First-principles data

Q: What does r2SCAN50 give for BiSBr (P63mc)?
A: The calculated lowest direct bandgap is 4.404 eV.
Experimentally, BiSBr (Pnma) has a smallest direct gap of 1.97 eV (nanostructure, diffuse reflectance).

Task: estimate the PBEsol result for MgZnS2 (P3m1) (+2.4% biaxial strain in the (0001) plane).
Answer: calculated lowest direct bandgap 2.122 eV

Q: What does HSE06 give for delafossite AgAlO2 (R-3m) (-1.5% uniaxial strain along [1-100])?
A: The calculated lowest direct bandgap is 4.146 eV.

Q: What does HSEsol give for Hg₂Mn₂S₃Te (No. 6)?
A: The calculated lowest direct bandgap is 0.644 eV and the highest spin moment of any atom is 4.391 μB.

Q: What does HSE06 give for GeSi₂ (No. 74)?
A: The calculated lowest direct bandgap is 1.571 eV.

Task: estimate the HISS result for mohite (Cu₂SnS₃) (-0.5% uniaxial strain parallel to [001]).
Answer: calculated lowest direct bandgap 1.413 eV, total energy per atom referenced to zero strain 0.140 meV atom⁻¹ and σ_uniaxial (tensile > 0) -0.450 GPa

Task: estimate the HISS result for ZnIn4Sb4S (R3m).
Answer: calculated lowest direct bandgap 0.600 eV and m_h* (harmonic average over directions) 0.118 m₀

Task: estimate the HISS result for In2CdF4 (I4/mmm).
Answer: calculated lowest direct bandgap 2.434 eV

Task: estimate the GW (G₀W₀@HSE06) result for BeCd₃S₄ (No. 121) (with the lattice vectors of BeCd₃Se₄).
Answer: calculated lowest direct bandgap 2.628 eV

Q: What does HSE06 give for rhombohedral perovskite KNbO₃ (+1% isotropic strain within the (11-20) plane)?
A: The calculated lowest direct bandgap is 4.712 eV.

Task: estimate the HISS result for vacancy-ordered double perovskite Rb₂TiCl₆ (No. 225).
Answer: calculated lowest direct bandgap 4.127 eV

Task: estimate the PBE0 result for HfS₂ (No. 166) (+1% uniaxial strain parallel to [0001]).
Answer: calculated lowest direct bandgap 3.732 eV

Q: What does DD-RSH-CAM+SOC give for Sr₂ScSbO₆ (No. 12)?
A: The calculated lowest direct bandgap is 7.545 eV.

Task: estimate the GW (G₀W₀@r2SCAN) result for CuYTe₂ (No. 160).
Answer: calculated lowest direct bandgap 1.106 eV

Task: estimate the M06-SX result for HgGePAs (I212121) (on the lattice of CdGePAs).
Answer: calculated lowest direct bandgap 0.360 eV

Task: estimate the DD-r2SCANH result for LuVO4 (P2/c).
Answer: calculated lowest direct bandgap 3.892 eV
As measured, LuVO4 (I41/amd) has a band gap of 3.87 eV (luminescence excitation spectra).

Q: What does PBEsol give for α-AgGaO2 (R-3m) (+3% shear strain between [11-20] and [0001])?
A: The calculated lowest direct bandgap is 1.839 eV.
In the lab, unstrained AgGaO2 (β, cristobalite structure, Pna21) shows a band gap of 2.18 eV.

Q: What does HISS give for AgCd₂GaO₄ (No. 31)?
A: The calculated lowest direct bandgap is 2.346 eV.

Q: What does DD-RSH-CAM+SOC give for BiScSeTe₂ (No. 166)?
A: The calculated lowest direct bandgap is 0.153 eV.

Task: estimate the DD-RSH-CAM+SOC result for Rb₂InScS₄ (No. 10).
Answer: calculated lowest direct bandgap 3.293 eV

Q: What does HSE06 give for Mg5CdZn2O8 (P4/mmm)?
A: The calculated lowest direct bandgap is 4.217 eV.

Task: estimate the r2SCAN+D4 result for In2O3 (Pbcn) (-0.75% uniaxial strain along [010]).
Answer: calculated lowest direct bandgap 1.660 eV
In the lab, unstrained In2O3 (cubic bixbyite, Ia-3) shows a band gap of 2.7 eV (single crystal, photoemission).

Q: What does HSE06 give for MgCu2SiSeTe3 (Cm) (on the lattice of MgCu2SiSTe3)?
A: The calculated lowest direct bandgap is 1.786 eV.

Q: What does HISS give for Tl2AgRhH6 (P-3m1)?
A: The calculated lowest direct bandgap is 2.719 eV and the m_h* (harmonic average over directions) is 1.010 m₀.